First-principles data

formula & symmetry & case & functional & calculated energy gap [eV] & experiment \\
\hline
Rb₃TlSi₂Se₆ & P1 & - & DD-r2SCANH & 3.77 & - \\
Sc₂GeSe₄ & R3̄m & - & DFT (LDA) & 0.00 & - \\
SrSe & R3m & - & DFT-PBEsol & 2.15 & SrSe (Fm-3m): band gap 3.81 eV (single crystal, optical spectra) \\
PbPtS₃Se & C2/m & - & DFT-PBEsol & 0.00 & - \\
LiZnPS4 & I-4 & - & DFT-HSE06 & 3.90 & optical gap 3.38 eV (at an unstated temperature) \\
LuAsO4 & P4/nbm & - & AM05 & 3.06 & - \\
BaSr2NiO4 & C2/c & at 2.5 GPa & SOGGA11 & 0.52 & - \\
ScB₃As₄ & P4̄m2 & - & DFT-r2SCAN & 0.00 & - \\
SrMg₂H₆ & P3̄1m & - & DFT-PBEsol & 2.68 & - \\
InGaN2 & R3m & - & TASK & 1.03 & In0.5Ga0.5N (alloy, wurtzite, P63mc): band gap 1.75 eV (film, 295 K, optical absorption) \\
K2CdSnO4 & I-4 & - & DFT (LDA) & 1.62 & - \\
Ag₂In₂STe₃ & C2 & pressure: 1.5 GPa & DFT-r2SCAN & 0.67 & - \\
NiCoO₂ & R3̄m & - & r2SCAN+rVV10 & 0.00 & - \\
Fe₉Ge & C2/m & pressure: 5 GPa & HISS & 0.00 & - \\
CoCuAl₂ & Cmme & - & DFT (LDA) & 0.00 & - \\
YSc2In3S6 & C2/m & on the lattice of YSc2In3Se6 & DFT-HSE06 & 1.24 & - \\